Formula & Space group & Case & Functional & Result & expt. \\
\hline
germanium & R$\bar{3}$m & - & PBEsol & unit-cell edge length a 3.791 Å; c-axis length 4.578 Å; calculated density 6.349 g/cm^3; average nearest-neighbor distance 2.668 Å & Ge (diamond cubic, Fd-3m): density = 5.323 g/cm³ (293 K) \\
Ga$_2$TaSbO$_8$ & Cmmm & pressurized to 3 GPa & HSE06 & unit-cell edge length a 6.393 Å; unit-cell edge length b 6.584 Å; c-axis length 6.097 Å; calculated density 7.377 g/cm^3; average nearest-neighbor distance 1.966 Å; min. Ga–1NN distance 1.965 Å & - \\
CsMnVF$_6$ & P312 & - & r2SCAN & unit-cell edge length a 5.517 Å; c-axis length 6.380 Å; calculated density 3.483 g/cm^3; average nearest-neighbor distance 2.087 Å & - \\
Hg$_7$Se$_6$Te & R3m & pressurized to 1.5 GPa & r2SCAN & unit-cell edge length a 4.376 Å; c-axis length 75.04 Å; calculated density 8.027 g/cm^3; average nearest-neighbor distance 2.664 Å; min. Se–1NN distance 2.630 Å; longest Se bond length in the first coordination shell 2.672 Å & - \\
ordered Ge$_{0.5}$Sn$_{0.5}$O$_2$ & C2 & pressurized to 7.5 GPa & r2SCAN & unit-cell edge length a 5.293 Å; unit-cell edge length b 9.489 Å; c-axis length 6.376 Å; calculated density 5.333 g/cm^3; average nearest-neighbor distance 1.791 Å; min. O–1NN distance 1.708 Å & - \\
SrCaFeN2 & C2/m & -1.5% uniaxial strain along [100] & HSE06 & unit-cell edge length a 11.69 Å; unit-cell edge length b 4.984 Å; c-axis length 7.579 Å; calculated density 3.921 g/cm^3; average nearest-neighbor distance 2.126 Å; min. N–1NN distance 1.889 Å & - \\
CAuClSe & Cmcm & -0.5% biaxial strain in the (010) plane & HSE06+D3 & unit-cell edge length a 4.131 Å; unit-cell edge length b 17.19 Å; c-axis length 6.598 Å; calculated density 4.585 g/cm^3; average nearest-neighbor distance 1.856 Å; min. Au–1NN distance 1.883 Å & - \\
C$_{31}$H$_{16}$Br$_2$N$_9$ & P$\bar{1}$ & pressurized to 3 GPa & r²SCAN+D3(BJ) & unit-cell edge length a 7.520 Å; unit-cell edge length b 12.07 Å; c-axis length 13.84 Å; calculated density 1.887 g/cm^3; average nearest-neighbor distance 1.187 Å; min. H–1NN distance 1.071 Å & C31H16Br2N9 (P-1): a = 8.036, b = 13.04, c = 14.207 Å (single crystal, 293 K, single-crystal X-ray diffraction, on the paper's own axes) \\
B2Al2NP3 & P3m1 & -1% uniaxial strain along [11-20] & r2SCAN & unit-cell edge length a 3.311 Å; c-axis length 11.34 Å; calculated density 2.832 g/cm^3; average nearest-neighbor distance 1.945 Å; min. B–1NN distance 1.591 Å; longest B bond length in the first coordination shell 2.019 Å & - \\
NaAlAsH & P6$_3$mc & - & PBEsol & unit-cell edge length a 3.982 Å; c-axis length 10.77 Å; calculated density 2.828 g/cm^3; average nearest-neighbor distance 2.059 Å & - \\
Au$_6$ZnGa & Cmmm & - & r2SCAN & unit-cell edge length a 5.966 Å; unit-cell edge length b 14.68 Å; c-axis length 3.074 Å; calculated density 16.25 g/cm^3; average nearest-neighbor distance 2.765 Å; min. Zn–1NN distance 2.715 Å & - \\
Fe5Co6In & Immm & - & PBEsol & unit-cell edge length a 4.016 Å; unit-cell edge length b 5.752 Å; c-axis length 12.06 Å; calculated density 8.914 g/cm^3; average nearest-neighbor distance 2.405 Å; min. Fe–1NN distance 2.379 Å & - \\
LaCe$_2$In$_2$ & Imm2 & uniaxial [100] strain of +1.6% & PBEsol & unit-cell edge length a 4.743 Å; unit-cell edge length b 7.377 Å; c-axis length 8.186 Å; calculated density 7.524 g/cm^3; average nearest-neighbor distance 2.946 Å; min. La–1NN distance 3.182 Å & - \\
Lu2Sc6SbAs7 & Imm2 & +1% uniaxial strain along [010] & r2SCAN & unit-cell edge length a 7.896 Å; unit-cell edge length b 11.27 Å; c-axis length 7.893 Å; calculated density 5.986 g/cm^3; average nearest-neighbor distance 2.759 Å; min. Sb–1NN distance 2.821 Å & - \\
Y$_4$PdPtAl$_2$ & Pmm2 & - & r2SCAN & unit-cell edge length a 3.888 Å; unit-cell edge length b 4.392 Å; c-axis length 11.06 Å; calculated density 6.254 g/cm^3; average nearest-neighbor distance 2.863 Å & - \\
MnPt$_3$ & P4/mmm & (001) biaxial strain, ε = +0.8% & PBEsol & unit-cell edge length a 2.762 Å; c-axis length 7.582 Å; calculated density 18.39 g/cm^3; average nearest-neighbor distance 2.667 Å; min. Pt–1NN distance 2.636 Å; longest Pt bond length in the first coordination shell 2.810 Å & - \\
L10 FeNi & P4/mmm & uniaxial [001] strain of -2.4% & PBEsol & unit-cell edge length a 2.496 Å; c-axis length 3.440 Å; calculated density 8.878 g/cm^3; average nearest-neighbor distance 2.464 Å; min. Ni–1NN distance 2.464 Å; longest Ni bond length in the first coordination shell 2.496 Å & unstrained FeNi (P4/mmm): a = 2.533, c = 3.582 Å (diffraction); unstrained FeNi (tetrataenite, P4/mmm): density = 8.28 g/cm³ \\
Co$_2$Cu$_3$NiAl$_6$ & Pm & - & r2SCAN & unit-cell edge length a 6.498 Å; unit-cell edge length b 2.856 Å; c-axis length 8.231 Å; calculated density 6.051 g/cm^3; average nearest-neighbor distance 2.471 Å; conventional unit-cell parameter β 108.1 deg & - \\
PtZn$_2$Ge & P6$_3$/mmc & (0001) biaxial strain, ε = +3% & r2SCAN & unit-cell edge length a 4.424 Å; c-axis length 7.872 Å; calculated density 9.918 g/cm^3; average nearest-neighbor distance 2.572 Å; min. Zn–1NN distance 2.590 Å; longest Zn bond length in the first coordination shell 2.887 Å & - \\
Co$_3$PdPtNi$_3$ & Fmmm & - & r2SCAN & unit-cell edge length a 7.104 Å; unit-cell edge length b 7.432 Å; c-axis length 14.53 Å; calculated density 11.33 g/cm^3; average nearest-neighbor distance 2.531 Å & - \\
Ag2MnGeS4 & I-4 & spins parallel & PBEsol & unit-cell edge length a 5.615 Å; c-axis length 10.72 Å; calculated density 4.632 g/cm^3; average nearest-neighbor distance 2.321 Å & - \\
IrBiSe & P213 & +0.8% uniaxial strain along [111] & HSE06 & unit-cell edge length a 6.315 Å; calculated density 12.66 g/cm^3; average nearest-neighbor distance 2.595 Å; min. Se–1NN distance 2.544 Å; longest Se bond length in the first coordination shell 2.734 Å; strain averaged over the two transverse directions -0.212 % & unstrained IrBiSe (pyrite type, P213): a = 6.29 Å (298 K, ordered), density = 12.82 g/cm³ (298 K, ordered, X-ray density) \\
B$_4$P$_3$Sb & Amm2 & - & r2SCAN & unit-cell edge length a 3.330 Å; unit-cell edge length b 6.683 Å; c-axis length 9.472 Å; calculated density 4.063 g/cm^3; average nearest-neighbor distance 1.991 Å & - \\
ordered Mo$_{0.5}$W$_{0.5}$Ge$_2$ & Cmmm & pressurized to 4 GPa & r2SCAN & unit-cell edge length a 4.664 Å; unit-cell edge length b 8.132 Å; c-axis length 4.666 Å; calculated density 10.70 g/cm^3; average nearest-neighbor distance 2.655 Å; min. W–1NN distance 2.679 Å & - \\